Computed values

1. trigonal GaSrSiH (#156), (11-20) slab, t_film = 4.2 Å: LDA electron affinity 3.4 eV
2. HfO2 (P42/nmc): CAM-B3LYP computed widest gap near the Fermi level 9.576 eV, computed gap between filled and empty levels 9.576 eV [experimental value: HfO2 (amorphous): band gap 5.7 eV (electron energy loss spectroscopy)]
3. orthorhombic HgAgSI (#19): r²SCAN volume 30 Å³/atom [experimental value: HgAgSI (Pmma): volume 29.06 Å³/atom (diffraction)]
4. Ti4SiC2S (P-6m2), P substituting for C, 1 in 8: r²SCAN density of states within about 0.4 eV of the Fermi level 0.394 states/eV per atom
5. tetragonal HgAg2GeSe4 (#121): PBEsol lowest optical phonon at the zone centre (negative if imaginary) 18.32 cm⁻¹
6. orthorhombic Al2GaAg3 (#59), neutral hydrogen interstitial defect, 24-atom cell, chemical potentials of the pure elements: r²SCAN formation energy 0.9 eV
7. trigonal AlCuW (#151), (0001) slab, t_film = 10.6 Å: BLYP density of states within about 0.2 eV of the Fermi level 0.710 states/eV per atom
8. monoclinic Cu7Pt5 (#12): r²SCAN+SOC density of states within about 0.4 eV of the Fermi level 0.620 states/eV per atom